Calculated properties

HSE06 hybrid DFT gives trigonal Al3Cd2 (P-3m1) (remark: without LO-TO splitting) a highest zone-center phonon of 220 cm⁻¹.
HSE06+D3(BJ) gives BiSbSe2Te (P3m1) a computed smallest direct gap of 0.704 eV. Experiment gives BiSbSe2Te (alloy, R-3m) a band gap of 0.16 eV (300 K, onset of infrared transmittance).
PBEsol+D3(BJ) predicts that LiAg3Cd2Ge2S4Se4 (C2) (remark: doubtful: it includes the strain energy of another functional's geometry) has a formation energy of -0.37 eV per atom.
r2SCAN meta-GGA predicts that tetragonal Ga3LaNi (I4mm) has a lattice constant a of 4.275 Å, a lattice constant c of 10.23 Å, a density of 7.228 g/cm³ and a mean distance to the nearest neighbour of 2.538 Å.
MS1 gives cubic AlNbPt2 (Fm-3m) (on the lattice of NbRu2Al) a density of states within about 0.2 eV of the Fermi level of 0.707 states/eV per atom and a mean Fermi velocity of 4.991 10⁵ m/s.
DD-RSH-CAM gives monoclinic Sc4Se5Te (C2) a computed smallest direct gap of 1.972 eV.
PBE0@PBE gives willemite-II N4Si3 (I-43d) (+1.5% biaxial strain in the (001) plane) a computed band gap of 6.07 eV. Experiment gives unstrained N4Si3 (amorphous) a band gap of 5.0 eV (stoichiometric).
DFT (PBEsol) gives rhombohedral CGaTa2 (R-3m) a formation energy of -0.49 eV per atom.
r2SCAN meta-GGA gives Mg4Pt2GaSn (P-6m2) a volume of 18.6 Å³ per atom.
HSE06 hybrid DFT predicts that tetragonal CaIn7Ir2 (I4/mmm) has a lowest optical phonon at the zone centre (negative if imaginary) of 46.27 cm⁻¹.
DFT (PBEsol) gives rock-salt GaTe (Fm-3m) a density of states within about 0.2 eV of the Fermi level of 0.397 states/eV per atom, a mean Fermi velocity of 11.52 10⁵ m/s, a shear modulus (Hill average) of 22.97 GPa, a Young's modulus (Hill average) of 60.64 GPa, an elastic constant C11 of 106.8 GPa and an elastic constant C12 of 30.96 GPa.
r2SCAN meta-GGA predicts that rhombohedral Pd2RuSi4 (R-3m) has a density of states within about 0.2 eV of the Fermi level of 0.360 states/eV per atom.
r2SCAN meta-GGA predicts that MnFeZn2 (I4/mmm) (at 3 GPa) has a lattice constant a of 3.706 Å, a density of 7.852 g/cm³, a mean distance to the nearest neighbour of 2.620 Å and a mean distance from the Fe site to its 12 nearest neighbours of 2.624 Å.
vdW-DF-cx gives monoclinic BiIn2LuTe4 (P2/m) (remark: without LO-TO splitting) a highest zone-center phonon of 126 cm⁻¹.
HSE06 hybrid DFT gives orthorhombic AlBa3GeSn2 (Imm2) (-3% uniaxial strain along [100]) a density of states within about 0.2 eV of the Fermi level of 0.467 states/eV per atom, an energy relative to the unstrained cell of 6.226 meV/atom and a uniaxial stress, positive in tension of -1.927 GPa.
revTPSS gives monoclinic O2Te (C2/c) a hole mass (harmonic mean over directions) of 0.995 m_e.
DFT (PBEsol) gives tetragonal CdHg2STe2 (I-4m2) a density of 7.084 g/cm³, a mean distance to the nearest neighbour of 2.699 Å, a lattice constant a of 4.480 Å, a lattice constant c of 18.71 Å and a mean distance from the Cd site to its 4 nearest neighbours of 2.793 Å.
r2SCAN meta-GGA predicts that TiCo6Pt5 (Cmmm) (remark: doubtful) has a volume of 13.3 Å³ per atom.
DFT (PBEsol) gives tetragonal FrHgLiS2 (I-4m2) a lowest optical phonon at the zone centre (negative if imaginary) of 40.72 cm⁻¹, an onset of strong absorption (10 per μm) of 2.366 eV, a reflectance at 589 nm of 23.37 %, a refractive index at 589 nm of 2.837, an extinction coefficient at 589 nm of 0.295 and a refractive index at 193 nm of 2.225.
r2SCAN meta-GGA predicts that tetragonal AlAuGeSe4 (I-4) (on the lattice of AuAlSiSe4) has an electron effective mass of 0.16 electron masses.
DFT-LDA predicts that rhombohedral Cl6PdSr (R-3) has a bulk modulus of 42 GPa.
r2SCAN-L gives Au3Ga2 (P-3m1) a computed band gap of 0.00 eV.
r2SCAN meta-GGA gives trigonal CaF6NaSc (P3) a computed band gap of 6.96 eV.
r2SCAN meta-GGA predicts that orthorhombic C2V3 (Cmcm) has a volume of 9.7 Å³ per atom.
PET-OMat-S (machine-learned potential) predicts that tetragonal AgCu3Mo2Ta2 (P4mm) has a lowest optical phonon at the zone centre (negative if imaginary) of 50.31 cm⁻¹.
PBE0-1/3 gives monoclinic B2NiO4 (C2/c) (spins up-up-down-down) a largest spin moment on one atom of 1.769 μB and an energy relative to the parallel start of -0.240 meV per Ni atom.
GW (G₀W₀@r2SCAN) gives Sc2In2GaN5 (R3m) a computed smallest direct gap of 2.343 eV.
r2SCAN+D3(BJ) gives rhombohedral S2Ta (R-3m) (+2% uniaxial strain along [0001]) a density of states within about 0.2 eV of the Fermi level of 0.501 states/eV per atom, an energy relative to the unstrained cell of 1.012 meV/atom and a uniaxial stress, positive in tension of 0.888 GPa.
TM gives hexagonal C2In4SSn (P-6m2) a volume of 18.0 Å³ per atom.
DFT (PBEsol) predicts that rhombohedral N4NaU (R-3m) (remark: without LO-TO splitting) has a highest zone-center phonon of 769 cm⁻¹.
DFT (PBEsol) predicts that NdNiO2 (P4/mmm) has a lattice constant a of 3.838 Å, a lattice constant c of 3.220 Å, a density of 8.225 g/cm³ and a mean distance to the nearest neighbour of 2.065 Å. As measured, it has a = 3.928, c = 3.279 Å (infinite-layer tetragonal, 300 K, powder XRD).
MACE-MPA-0 (machine-learned potential) predicts that Pb4Cd2Se3Te3 (Cm) (at 3 GPa) has a volume of 28.6 Å³ per atom.